{"compound": "Ti6ZnGa", "space_group": "Pm-3", "method": "PBEsol", "mean atomic volume [Å³/atom]": 15.5}
{"compound": "Cu2HfSe3", "space_group": "C2/m", "method": "PBEsol", "mean atomic volume [Å³/atom]": 20.1}
{"compound": "CsRb3Li2Sb2", "space_group": "Pm", "method": "PBEsol", "mean atomic volume [Å³/atom]": 39.2}
{"compound": "L-Mg2NF", "measured": "volume 11.00 Å³/atom (diffraction)", "method": "PET-OMAD-S (machine-learned potential)", "mean atomic volume [Å³/atom]": 11.0}
{"compound": "TiTa2Nb3Ge3", "space_group": "R3", "method": "PET-OMat-S (machine-learned potential)", "mean atomic volume [Å³/atom]": 18.3}
{"compound": "FeOCl-type ZrNI", "method": "rev-vdW-DF2", "mean atomic volume [Å³/atom]": 24.3}
{"compound": "CrMo3C2", "space_group": "Fmm2", "method": "PBEsol", "mean atomic volume [Å³/atom]": 10.9}
{"compound": "Pd6CuAl2", "space_group": "Fmmm", "method": "PBEsol", "mean atomic volume [Å³/atom]": 13.9}
{"compound": "HfTaFe2Ga10", "space_group": "I4/mmm", "method": "r2SCAN", "mean atomic volume [Å³/atom]": 15.4}
{"compound": "MnNi5Zn6", "space_group": "Immm", "method": "PET-OMat-S (machine-learned potential)", "mean atomic volume [Å³/atom]": 12.3}
{"compound": "Nb2VAu", "space_group": "P4/mmm", "method": "CHGNet 0.3.0 (machine-learned potential)", "mean atomic volume [Å³/atom]": 17.0}
{"compound": "Nb6TeS", "space_group": "Pm-3", "method": "PET-OMAD-S (machine-learned potential)", "mean atomic volume [Å³/atom]": 16.9}